Calculated properties

When PdAuSn8 (C222) is calculated with DFT-PBEsol (remark: doubtful: it includes the strain energy of another functional's geometry), the formation energy is -0.20 eV atom⁻¹.
We ran DFT (r2SCAN) on K2SeBr6 (Fm-3m) (ε_[110] = -1%, uniaxial) (remark: doubtful) and found that its harmonic mean of the directional hole effective masses is 1.053 m₀.
When ordered Hf0.25Zr0.5Ti0.25Se2 (I-42m) is calculated with hybrid DFT (HSE06) (remark: doubtful: the step to a band edge, which was taken from another method's bands, may not hold here), the computed minimum direct band gap is 0.972 eV.
When lanthanum aluminum oxide (LaAlO3) (Imma) ((001) in-plane biaxial strain of +2.4%) is calculated with r2SCAN+D4 (remark: doubtful), the harmonic mean of the directional hole effective masses is 1.643 m₀.
We ran PBEsol+D3(BJ) on zinc-blende Si0.5Ge0.5 (at 2 GPa) and found that its mean atomic volume is 20.3 Å³/atom.
When hafnium tungsten titanium oxide (HfWTi2O8) (Pmm2) ((001) in-plane biaxial strain of -0.75%) is calculated with DFT (LDA), the density of electronic states g(E) within roughly 0.4 eV on either side of the Fermi level is 0.137 states/eV per atom.
When FeCoNi (Imm2) (+3% uniaxial strain along [010], other dimensions held) is calculated with PET-OMat-S (machine-learned potential), the ΔE vs. the undeformed cell is 2.021 meV atom⁻¹ and the uniaxial stress (tension positive) is -0.553 GPa.
When silver indium tin antimonide (Ag4In2SnSb) (Pmm2) (at 3 GPa) is calculated with DFT-PBE, the mean atomic volume is 21.6 Å³/atom.
We ran r2SCAN0 on silver scandium oxide (AgScO2) (I4_1/amd) and found that its computed minimum direct band gap is 4.706 eV.
When ordered InTe0.375Se0.375S0.25 (P3m1) (ε_[1-100] = -1.2%, uniaxial) is calculated with PBE+D3(BJ), the ΔE vs. the undeformed cell is 0.712 meV atom⁻¹ and the uniaxial stress (tension positive) is -0.604 GPa.
We ran DFT (r2SCAN) on SnZn3Te4 (P4/mmm) (at 4 GPa) and found that its mean atomic volume is 24.1 Å³/atom.
When intermetallic Fe2Pt3Ni3 (P4mm) ((001) in-plane biaxial strain of +0.75%) is calculated with DFT-PBEsol, the density of electronic states g(E) within roughly 0.2 eV on either side of the Fermi level is 0.929 states/eV per atom, the near-E_F spin polarization is -54.79 %, the largest atomic spin magnetic moment is 3.039 Bohr magnetons, the ΔE vs. the undeformed cell is 1.219 meV atom⁻¹ and the mean in-plane stress σ_∥ (positive = tensile) is 2.089 GPa.
When ordered Hf0.5Zr0.5C (R-3m) ([1-100]–[11-20] shear strain: +2.25%) is calculated with DFT-PBEsol, the density of electronic states g(E) within roughly 0.2 eV on either side of the Fermi level is 0.150 states/eV per atom, the ΔE vs. the undeformed cell is 3.611 meV atom⁻¹, the σ_shear is 4.091 GPa and the average Fermi velocity is 5.850 10⁵ m/s.
When wolframite-type NiWO4 (ε_[100] = +1%, uniaxial) is calculated with DFT (r2SCAN) (remark: not the ground state; without LO-TO splitting), the maximum zone-center phonon frequency (no LO-TO splitting) is 873 cm⁻¹. As measured, unstrained NiWO4 (wolframite, monoclinic P2/c) has a highest zone-centre phonon of 890 cm⁻¹ (powder, Raman spectroscopy).
We ran AM05 on Na2AgAl3O6 (C2/c) (remark: doubtful) and found that its harmonic mean of the directional hole effective masses is 1.706 m₀.
When SnSi4Ge5 (Cm) is calculated with PET-OMAD-S (machine-learned potential), the mean atomic volume is 22.5 Å³/atom.